DFT-r2SCAN gives HfGeAs (space group P4/nmm) an E_f of -0.71 eV atom⁻¹. DFT-PBE gives a (11-20)-oriented YMgGa surface (space group P-62m) a surface energy γ of 1.14 J/m^2. DFT-r2SCAN gives TiVN2 (space group R-3m) an E_f of -1.62 eV atom⁻¹. HSE06+D3 predicts that TaOBr2 (space group C2/m) has a V/N of 21.9 Å³/atom. Quantum ESPRESSO (ultrasoft) predicts that platinum with successive overlayers of Co3, Ru1 and Ag1 (strain −2%) has an E_vac − E_F of 4.80 eV and a work per unit area to detach the cap of 5.96 J/m^2. DFT-r2SCAN predicts that Ce2Ni7RhP (space group Amm2) has a ρ_calc of 8.79 g/cm3, an E_hull (compound itself excluded from the hull) of 13 meV/atom, a cohesive energy of 5.03 eV atom⁻¹ and a density of states at the Fermi level of 0.68 per eV per atom. r2SCAN+rVV10 gives Na3TaCl2F6 (space group P21) a ρ_calc of 3.54 g/cm3, an E_hull (compound itself excluded from the hull) of 39 meV/atom and a cohesive energy of 4.64 eV atom⁻¹. DFT-r2SCAN predicts that NaSrBi (space group P4/nmm) has an E_f of -0.90 eV atom⁻¹. band alignment in G0W0 (on r2SCAN's bands) predicts that a (0001)-oriented LiClO3 surface (space group R-3) has an IP (G0W0) of 8.48 eV and an EA (G0W0, most stable surface) of -0.10 eV. DFT-HSE06 predicts that TcO2 (space group P42/mnm) has a calculated E_g^dir of 1.10 eV. r2SCAN+rVV10 predicts that K3Au3As2 (space group P-3m1) has a ρ_calc of 5.15 g/cm3, an E_hull (compound itself excluded from the hull) of 95 meV/atom and a cohesive energy of 2.99 eV atom⁻¹. PBE bands corrected to HSE06 with PBE electron-phonon scattering, in energy-diffusion and device equations gives a 3C-GaN voltage-blocking layer 10 µm thick with a dopant concentration of 7·10¹⁵ cm⁻³ a breakdown voltage of 1030 V and a maximum field strength at breakdown of 1.69 MV/cm. Our DFT code (PBEsol) predicts that SiO2: α-quartz with 2 N and 1 O added, structure a2410e has an energy relative to the initial configuration of 0.22 eV. DFT-r2SCAN predicts that TiN: the TiN(001) surface with 1 Cl and 2 H added, and 1 N removed, structure 0fa30d has an energy relative to the initial configuration of -0.73 eV. r2SCAN+U+rVV10 predicts that FeGaO2Cl2 (space group P21) has an E_f of -1.54 eV atom⁻¹. HSE06+D3 gives CdSc2Se4 (space group Fd-3m) a net magnetic moment μ of 0.00 Bohr magnetons per atom. r2SCAN+rVV10 predicts that IrSn2 (space group Fm-3m) has a V/N of 21.3 Å³/atom. As measured, it has a volume of 21.22 Å³/atom (diffraction). Our DFT code (PBE-D3) predicts that SiH2Me(NHMe), 150 °C has a transition-state energy on oxide of 0.22 eV, a reaction energy on the oxide surface of -0.59 eV and a log10 of the exposure required to coat the hole, in Pa·s of 4.74. r2SCAN+rVV10 gives CuNiNb2Se6 (space group R3m) a V/N of 19.6 Å³/atom. G₀W₀@r2SCAN predicts that BPS4 (space group I222) has a lowest direct QP gap from one-shot GW starting from r2SCAN of 4.12 eV and a G₀W₀/r²SCAN gap difference E_g(direct) − E_g(fundamental) of 0.18 eV. Experiment gives BPS4 (alloy, Ibam) a band gap of 3.3 eV (UV-vis-NIR spectroscopy). Our DFT code (PBE-D3) gives HF/trifluoroacetic acid at 120 °C and 15000 Pa (remark: the pressure is the additive's, beside 1,000 Pa of HF) an E_TS with helper on nitride of -0.63 eV, a relative contribution of the additive-assisted pathway to the total nitride etch rate of 1, a base-10 logarithm of the etch rate of the nitride in nm/min of 2.59 and a log₁₀ of the selectivity S for nitride of 8.08. HSE06 defect energies in mass action predicts that the 4H polytype of SiC containing 10^17.7 Al dopant atoms/cm³ after 1550 °C growth in a 10^−1 bar hydrogen ambient with anion share 1 followed by annealing at 1200 °C (remark: hydrogen from H2 or its compound with the anion, whichever gives it the lower chemical potential; an upper limit) has a compensating charge density (log10 of the value in cm⁻³) of 12. DFT-r2SCAN gives NaLuO2 (space group C2/c) a V/N of 12.8 Å³/atom. VASP (PBEsol with hybrid band edges) gives SnO grown in a hydrogen ambient (10^−3 bar, 400 °C, anion share 1) with Na at a doping level of 10^19.8 cm⁻³ (remark: hydrogen from H2 or its compound with the anion, whichever gives it the lower chemical potential) a log10 of the hole concentration in cm⁻³ of 19.80, an acceptor level E_A of 0.0606 eV, a compensating charge density (log10 of the value in cm⁻³) of 15.61 and a solute supersaturation Δμ of 0.384 eV.